We ran HISS on a (1 0 0)-oriented orthorhombic ordered InP0.25As0.75 surface in #31 (6.4 Å thick film) and found that its theoretical band gap is 1.25 eV.
When monoclinic ordered GeSb2S0.5Te3.5 in #6 is calculated with HSE06, the theoretical band gap is 0.52 eV.
When Cu2HgGeSSe3 in Cm is calculated with r2SCAN (remark: doubtful: the gap is so narrow that the bands may be crossed or inverted), the theoretical band gap is 0.04 eV.
When a (1 0 0)-oriented tetragonal SrInN surface in #129 (9.6 Å thick film) is calculated with HSE06, the theoretical band gap is 0.00 eV.
When the (110) surface of Hf2TaRu in P4/mmm (11.3 Å film) is calculated with HSE06, the theoretical band gap is 0.00 eV.
We ran HSE06 on a (11-20)-oriented rhombohedral Ba2PdSe surface in #166 (6.8 Å thick film) and found that its theoretical band gap is 0.63 eV.
We ran HSEsol on a (0 1 0)-oriented monoclinic Pb4SnSe2Te3 surface in #8 (6.7 Å thick film) and found that its theoretical band gap is 0.95 eV.
We ran PBEsol on tetragonal ordered Cd0.4Hg0.4Zn0.2Se in #119 and found that its theoretical band gap is 0.00 eV.
In experiments on ZrO2 (P42/nmc), the band gap is 5.8 eV (tetragonal). We ran WC on tetragonal ZrO2 and found that its theoretical band gap is 3.91 eV.
When tetragonal ordered Tl2Cd0.5Hg0.5SiTe4 in #111 is calculated with PBEsol, the theoretical band gap is 0.15 eV.
In the lab, bulk YTaO4 (C2/c) shows a band gap of 5.0 eV (transmittance). We ran HSE06 on the (110) surface of M-YTaO4 in C2/c (14.2 Å film) and found that its theoretical band gap is 5.23 eV.
When a (1 0 0)-oriented tetragonal LaRuNiAs2 surface in #129 (4.2 Å thick film) is calculated with HSE06, the theoretical band gap is 0.00 eV.
We ran HSE06+D3(BJ) on orthorhombic AlSI in #31 and found that its theoretical band gap is 2.07 eV.
We ran HSE06 on a (11-20)-oriented hexagonal ordered LaCuGe0.5Sn0.5 surface in #187 (8.8 Å thick film) and found that its theoretical band gap is 0.00 eV.
When AgPbTeF in P4/nmm is calculated with HSE06, the theoretical band gap is 1.50 eV.
When tetragonal BaPt4B4 in #87 is calculated with mBEEF, the theoretical band gap is 0.00 eV.
When tetragonal BaNi2P4 in #139 is calculated with PBEsol, the theoretical band gap is 0.00 eV.
We ran HSEsol+SOC on a (1 1 0)-oriented cubic ThNiPb surface in #216 (11.6 Å thick film) and found that its theoretical band gap is 0.00 eV.
We ran r2SCAN on orthorhombic ordered Hf1.5Ti0.5VSi2Ge in #25 and found that its theoretical band gap is 0.00 eV.
When Ru2RhAl3 in P-3m1 is calculated with mBEEF, the theoretical band gap is 0.00 eV.
We ran HSEsol on a (1 0 0)-oriented monoclinic Pd2Au8Al surface in #12 (20.7 Å thick film) and found that its theoretical band gap is 0.00 eV.
When a (1 0 0)-oriented monoclinic Ba2CoB2O6 surface in #12 (12.5 Å thick film) is calculated with PBEsol (remark: not the ground state; doubtful: the gap is so narrow that the bands may be crossed or inverted), the theoretical band gap is 0.07 eV.
In experiments on bulk CoSb2O6 (P42/mnm), the optical gap is 1.82 eV (powder, UV-visible spectroscopy). We ran PBEsol+DMFT on a (11-20)-oriented trigonal CoSb2O6 surface in #162 (10.4 Å thick film) (remark: not the ground state) and found that its theoretical band gap is 1.34 eV.
When monoclinic Li4CaBi2 in #12 is calculated with PBEsol, the theoretical band gap is 0.49 eV.
We ran HSE06 on a (0001)-oriented hexagonal Ag3Te surface in #194 (7.1 Å thick film) and found that its theoretical band gap is 0.00 eV.
We ran PBEsol on a (0 0 1)-oriented monoclinic TlPO3 surface in #14 (6.0 Å thick film) and found that its theoretical band gap is 4.22 eV.
When a (1 1 0)-oriented tetragonal Zr3Fe2Ir surface in #123 (4.5 Å thick film) is calculated with HISS, the theoretical band gap is 0.00 eV.
We ran PBEsol on orthorhombic MgInBr3 in #62 and found that its theoretical band gap is 1.67 eV.
When BaCa4Te2Se3 in Cm is calculated with PBEsol, the theoretical band gap is 1.46 eV.
When a (0 1 0)-oriented monoclinic ordered Cd0.4Zn0.6S surface in #8 (3.9 Å thick film) is calculated with HISS, the theoretical band gap is 3.97 eV.
When a (0 1 0)-oriented monoclinic MgZn2Se2Te surface in #8 (4.2 Å thick film) is calculated with GLLB-SC, the theoretical band gap is 4.61 eV.
When Li3AgPb4Te4F4 in I-42m is calculated with HSE06, the theoretical band gap is 1.68 eV.